[PET-OMAD-S (machine-learned potential)] CaC2-type C2La: average volume per atom = 16.6 A^3/atom; vs measured: volume = 16.95 Å³/atom (diffraction)